DFT results

CdAlSbTe [R3m] by DD-r2SCANH with spin-orbit coupling -> calculated band gap 1.78 eV
rhombohedral Bi2Te3 [R-3m, no. 166] by r2SCAN+rVV10 -> bulk modulus 29 GPa; vs measured: bulk modulus = 37.4 GPa (at room temperature)
V6Mo5Fe [Immm] by r2SCAN, for the best-conducting or the mean polarisation (remark: above a zero of ε1 at 2.73 eV that is too damped to count) -> energy of the lowest plasmon for the best-conducting or the mean polarisation 11.16 eV
Sc4Sb3Te [Pm-3m] by r2SCAN+rVV10, at 300 K with vibrations -> volume at 300 K with vibrations by r2SCAN 25.36 Å³ per atom
hexagonal CaCuGe(11-22) [P-6m2, no. 187] by DFT-r2SCAN -> surface energy 0.90 J/m²
monoclinic Ag2GeS3TeZn [Cm, no. 8] by DFT-r2SCAN -> volume 23.4 Å³ per atom
scheelite-type F4LiLu by PBE0 -> calculated band gap 10.74 eV; vs measured: band gap = 10.4 eV (scheelite, single crystal)
Bi6NbO12 [R-3] by HSE06, intrinsic part, bands filled at 300 K -> spin Hall conductivity in HSE06 25 ħ/e S/cm, spin Hall conductivity in HSE06 with the spin along its own flow 38 ħ/e S/cm
monoclinic F11I2Sb2 [C2, no. 5] by r2SCAN+rVV10 -> spin polarisation of the current, negative for the minority spin 0.00 %, root-mean-square Fermi velocity 3.33 10⁵ m/s, lowest plasma frequency of any direction 0.08 eV, resistivity times mean free path 76.5 10⁻¹⁶ Ω m², resistivity times mean free path, along the best axis 25.9 10⁻¹⁶ Ω m², plasma frequency along a 1.07 eV
tetragonal BeCu3 [P4/mmm, no. 123] by DFT-r2SCAN -> ratio of the second-greatest to the greatest of the three principal plasma energies 1, share of sunlight that a flat surface absorbs 17 %, transmittance of daylight through a film 10 nm thick 42 %, plasmonic quality −ε1/ε2 at 633 nm 3.23, reflectance at 633 nm 88 %, contrast of the reflectance between polarisations at 633 nm 0 points
α-O3Rh2, temperature: 300, grain: 20, mass of: O, mass: 40.0 by Boltzmann equation in r2SCAN, with O's mass set to 40 -> share of the lattice thermal conductivity that is tunnelling between modes at 300 K by the Boltzmann equation in r2SCAN, with one element's mass changed 1.00 %, share of the heat-carrying phonons' scattering that is by four-phonon collisions at 300 K by the Boltzmann equation in r2SCAN, with one element's mass changed 3.0 %, free path beyond which half of the heat is carried at 300 K by the Boltzmann equation in r2SCAN, with one element's mass changed 72.9 nm, lattice thermal conductivity along a at 300 K by the Boltzmann equation in r2SCAN, with one element's mass changed 40.84 W/(m K), lattice thermal conductivity along b at 300 K by the Boltzmann equation in r2SCAN, with one element's mass changed 40.84 W/(m K), lattice thermal conductivity along c at 300 K by the Boltzmann equation in r2SCAN, with one element's mass changed 46.75 W/(m K)
LiY2TlO [P4/mmm] by DFT-r2SCAN -> formation energy -1.56 eV per atom
Ce3GeO8 [I-42m], (100) surface by DFT-r2SCAN -> surface energy 1.08 J/m²
trigonal ordered CdTe0.75S0.25(10-10) [P3m1, no. 156] by r2SCAN+rVV10 -> surface energy 0.32 J/m²
monoclinic S2Tl3 [Pm, no. 6] by DFT-HSE06 -> calculated least direct gap 0.96 eV
tetragonal Ag2Li2Na [P4/mmm, no. 123] by DFT-r2SCAN -> bulk modulus 25 GPa
MnP-type GePd(101) by r2SCAN+rVV10 -> work function 4.90 eV
chalcopyrite As2GeMg, temperature: 300, mass of: Mg, mass: 112.4 by Boltzmann equation in r2SCAN, with Mg's mass set to 112.4 -> mean lattice thermal conductivity at 300 K by the Boltzmann equation in r2SCAN, with one element's mass changed 10.30 W/(m K), lattice thermal conductivity in its best direction at 300 K by the Boltzmann equation in r2SCAN, with one element's mass changed 10.44 W/(m K), lattice thermal conductivity in its worst direction at 300 K by the Boltzmann equation in r2SCAN, with one element's mass changed 10.23 W/(m K), ratio of the best direction's lattice thermal conductivity to the worst's at 300 K by the Boltzmann equation in r2SCAN, with one element's mass changed 1.02, mean lattice thermal conductivity with one isotope of each element at 300 K by the Boltzmann equation in r2SCAN, with one element's mass changed 10.67 W/(m K), mean width of the phonons, as a share of their frequency, at 300 K by the Boltzmann equation in r2SCAN, with one element's mass changed 0.81 %
orthorhombic NbPRh [Pnma, no. 62] by DFT-PBEsol -> resistivity at 300 K of a square wire 8 nm wide 138.3 μΩ cm
orthorhombic C2GaV5 [Immm, no. 71] by DFT-r2SCAN -> depth of absorption at 30.4 nm by TDDFT 18.9 nm, depth of absorption at 58.4 nm by TDDFT 8.5 nm, reflectance at 30.4 nm by TDDFT 0.42 %, reflectance at 58.4 nm by TDDFT 19.7 %
Y3Cu3Sb4 [I-43d] by DFT-PBEsol -> magnetic moment 0.00 μB per atom
trigonal AlGeO3 [P-31m, no. 162] by PBEsol, with HSE06's band energies -> acoustic phonons' share of the electrons' resistance, to the nearest 5% 10 %, momentum relaxation time of electrons 40 fs, electron mobility from full matrix elements, along the best axis 170 cm²/(V s), size of the Seebeck coefficient with 10¹⁸ electrons per cm³, by that model 340 μV/K, electrons' density-of-states mass on HSE06's bands 0.43 mₑ, electron mobility in the basal plane, where the crystal is tetragonal, trigonal or hexagonal 170 cm²/(V s)
cubic Cr4MnS8Zn [F-43m, no. 216] by DFT-r2SCAN -> shear modulus 41.7 GPa, Young's modulus 109 GPa
triclinic Ca2Nb2O7 [P-1, no. 2] by DFT-r2SCAN -> Debye mean of the sound speeds 2.91 km/s, highest sound speed in any direction 7.16 km/s, lowest sound speed in any direction 1.78 km/s, acoustic impedance of a polycrystal 20.2 MRayl, least lattice thermal conductivity at 300 K by Cahill's model 0.89 W/(m K)